AM05 predicts that Zn4SSe2Te in Amm2 has a calculated Eg of 0.6 eV. When unstrained Al4C3 (R-3m) is measured, the band gap is 2.3 eV (single crystal, optical absorption). r2SCAN gives rhombohedral Al4C3 in R-3m (-2% biaxial strain in the (10-10) plane) a calculated Eg of 1.4 eV. r2SCAN+rVV10 predicts that PNO in Cc has a calculated Eg of 5.8 eV. PBEsol gives BaPt3Si2 in P6/mmm a calculated Eg of 0.0 eV. Experiment gives Al0.6Ga0.4N (alloy, wurtzite, P63mc) a band gap of 4.72 eV (film, 295 K, optical transmission). HSE06 predicts that Ga2Al3N5 in I4/mmm has a calculated Eg of 3.4 eV. r2SCAN gives MgRuAl in Pmmm a calculated Eg of 0.0 eV. optB86b-vdW predicts that MgCd2ZnO4 in R3m ([0001], [11-20] shear strain component = +5.4%) has a calculated Eg of 0.2 eV. Experimentally, AgGa0.5In0.5Te2 (alloy, I-42d) has a band gap of 1.16 eV (film, 295 K, optical absorption edge). HISS predicts that Ag2InGaTe4 in I-42m has a calculated Eg of 0.9 eV. HSE06 gives TiVW2N4 in Pmm2 a calculated Eg of 0.0 eV. HSE06 gives Zr2TaN3 in Immm a calculated Eg of 0.0 eV. HSE06 predicts that Mg2AsN3 in Cmc21 has a calculated Eg of 4.1 eV. r2SCAN predicts that BaMg2AgGe in I4mm has a calculated Eg of 0.0 eV. In experiments on unstrained CaTe (Fm-3m), the optical gap is 4.1 eV. vdW-DF3-opt1 predicts that calcium telluride (CaTe) in P63/mmc (+1.5% uniaxial deformation along [1-100]) has a calculated Eg of 1.4 eV. In the lab, CdSnO3 (Pnma) shows a band gap of 3.0 eV (powder). DD-r2SCANH predicts that CdSnO3 in R-3c has a calculated Eg of 3.4 eV. WC predicts that PtPdAg4 in Pmmm has a calculated Eg of 0.0 eV. HSE06 gives AgTlSSe in I212121 a calculated Eg of 0.3 eV. PBEsol predicts that Mg4SSe2Te in C2/m has a calculated Eg of 1.0 eV. PBEsol gives Zn2SnO4 in Cmmm a calculated Eg of 0.6 eV. HSE06 predicts that CaMgNb2B8 in Immm has a calculated Eg of 0.0 eV. HSE06 predicts that Sc2GaN3 in P-3m1 (-1% biaxial strain in the (0001) plane) has a calculated Eg of 1.9 eV. HSE06+D3(BJ) gives SiSSe in P21/c a calculated Eg of 3.6 eV. Experiment gives Al2O3 (phase not stated) a band gap of 8.8 eV (approximate). DD-RSH-CAM gives bixbyite alumina a calculated Eg of 9.5 eV. HISS gives Mn2Co3Al in Cmmm (remark: doubtful: the cell isn't fully relaxed) a calculated Eg of 0.0 eV. In experiments on HfSe2 (P-3m1), the band gap is 1.22 eV (CdI2-type layered hexagonal, single crystal, 300 K, optical absorption). HSE12 predicts that 1T-hafnium diselenide has a calculated Eg of 1.4 eV.